Simulation summary

Within DFT-PBEsol, Ga<sub>4</sub>P<sub>2</sub>AsSb [P3m1] (at the lattice parameters of Al<sub>4</sub>P<sub>2</sub>AsSb) is found to have a lowest optical phonon at the zone centre (negative if imaginary) of 41.16 cm⁻¹.
Within DFT-HSE06, Ba<sub>5</sub>Mg [P-62m] (remark: doubtful: it includes the strain energy of another functional's geometry) is found to have an energy of formation of 0.11 eV/atom.
Within v2-sregTM, HgMg<sub>3</sub>Te<sub>4</sub> [Amm2] (-2% strain applied along the [001] axis) is found to have a calculated smallest direct gap of 1.246 eV.
Within r²SCAN+SOC, Sr<sub>6</sub>As<sub>3</sub>ICl<sub>2</sub> [C2/m] is found to have an energy of formation of -1.89 eV/atom.
TiPdIn [P6<sub>3</sub>/mmc] (at the lattice parameters of TiPdAl) was studied in HSE12, where its calculated band gap equals 0.00 eV.
Within DFT-r2SCAN, Mg<sub>2</sub>V<sub>2</sub>O<sub>7</sub> [C2/m] (-1.5% (100) biaxial strain, out-of-plane dimension fixed) is found to have a static permittivity of 44.6. In experiments on unstrained Mg2V2O7 (P-1), the static permittivity is 10.5 (polycrystal, microwave dielectric measurement).
CaBi<sub>2</sub>HfO<sub>6</sub> [R3] was studied in DFT-HSE06 (remark: without LO-TO splitting), where its top optical phonon equals 667 cm-1.
YPb<sub>2</sub> [Cmcm] (biaxial ε<sub>∥</sub> = -1.5%, (100) plane) was studied in DFT-r2SCAN, where its lattice constant a equals 4.581 Å, its lattice constant b equals 16.56 Å, its lattice constant c equals 4.427 Å, its density equals 9.953 g/cm³, its mean distance to the nearest neighbour equals 3.181 Å and its shortest distance from Y to its first shell of neighbours equals 3.222 Å. Experiment gives YPb2 (Cmcm) a = 4.55, b = 16.46, c = 4.45 Å (diffraction, on the paper's own axes).
tetradymite-type Bi<sub>2</sub>Te<sub>2</sub>Se (+1.5% strain applied along the [1-100] axis) was studied in r²SCAN+D3(BJ)-ATM, where its energy relative to the unstrained cell equals 1.295 meV/atom and its uniaxial stress, positive in tension equals 0.850 GPa.
Within PET-OMat-S (machine-learned potential), In<sub>4</sub>Ga<sub>3</sub>Sb<sub>3</sub>As<sub>4</sub> [R3m] is found to have an energy of formation of -0.16 eV/atom.
CaPtSiGe<sub>2</sub> [I4mm] (biaxial ε<sub>∥</sub> = +2.4%, (110) plane) was studied in DFT (LDA), where its lowest optical phonon at the zone centre (negative if imaginary) equals 93.23 cm⁻¹.
Within r²SCAN+D4, Ga<sub>7</sub>PAs<sub>6</sub> [R3m] is found to have an energy of formation of -0.45 eV/atom.
ZnInGe [P4/nmm] was studied in PET-OMAD-S (machine-learned potential), where its volume equals 19.8 Å³/atom.
Within DFT-HSE06, AgZn2 [P-3m1] (on the lattice of PtZn2) is found to have a lowest optical phonon at the zone centre (negative if imaginary) of 90.87 cm⁻¹.
TiIrGe [P-6m2] was studied in DFT-r2SCAN, where its volume equals 15.0 Å³/atom.
Ta<sub>5</sub>MoSi<sub>2</sub> [P-4m2] was studied in DFT-r2SCAN, where its density of states within about 0.2 eV of the Fermi level equals 0.847 states/eV per atom.